GaSc2Al2N5 (No. 5)
functional: r2SCAN+SOC
remark: doubtful: it includes the strain energy of another functional's geometry
heat of formation: -1.45 eV per atom

Cu3GeS4 (No. 121)
functional: LDA
average volume per atom: 17.2 A^3/atom
measured: Cu3GeS4 (C2/c): volume = 28.57 Å³/atom (296 K, diffraction)

WPd2 (No. 71)
functional: HSE06
bulk modulus: 268 GPa

Be4SiC3N8 (No. 5)
functional: HSE06+BSE
binding energy of the first direct exciton: 0.618 eV
refractive index n at 589 nm with electron-hole interaction: 2.036